Calculated properties

SbNbO4 (Cmc21), -1.6% biaxial strain in the (001) plane / DFT-HSE06 / calculated electronic band gap: 3.35 eV; vs experimental value: unstrained SbNbO4 (Pna21): band gap = 3.1 eV (powder, diffuse reflectance)
Ba2TeS (P4/mmm, #123) / B1WC (remark: doubtful: it includes the strain energy of another functional's geometry) / mixing energy relative to BaTe and BaS in the Fm-3m structure: 92.69 meV atom⁻¹
MgScCu2 (Fm-3m, #225) / DFT-HSE06 (remark: without LO-TO splitting) / ω_max(Γ): 267 1/cm
Hf2NbBi (P4/mmm, #123), cell parameters taken from Hf2NbSb / DFT-r2SCAN / ⟨d_NN⟩: 2.989 Å / average Bi-site bond length (10 nearest neighbors): 3.060 Å
VGa (Cmcm), +1.5% biaxial strain in the (001) plane, other dimensions held / r2SCAN+SOC / near-Fermi-level density of states (DOS, window half-width ≈ 0.2 eV): 0.501 states/eV per atom / mean Fermi velocity ⟨v_F⟩: 2.894 10⁵ m/s / E_strain: 6.527 meV atom⁻¹ / half-trace of the in-plane stress tensor (compression negative): 4.782 GPa
K2PtSeS (C2/c, #15) / DFT-r2SCAN / volume: 25.7 Å3/atom
Y10BC (C2/m) / HSE12s / near-Fermi-level density of states (DOS, window half-width ≈ 0.4 eV): 1.163 states/eV per atom
Ba2PdH4 (I4/mmm, #139) / DFT-HSE06 / volume: 18.0 Å3/atom